{"formula": "O4ScTa", "sg": "No. 88", "xc": "r²SCAN", "calculated electronic band gap [eV]": 4.28}
{"formula": "orthorhombic Ag2SO4", "sg": "Fddd", "case": "(010) surface, 14.2 Å film", "experimental value": "Ag2SO4 (Fddd): optical gap = 3.86 eV (at room temperature, by diffuse reflectance, on a polycrystalline sample)", "xc": "r²SCAN", "calculated electronic band gap [eV]": 1.68}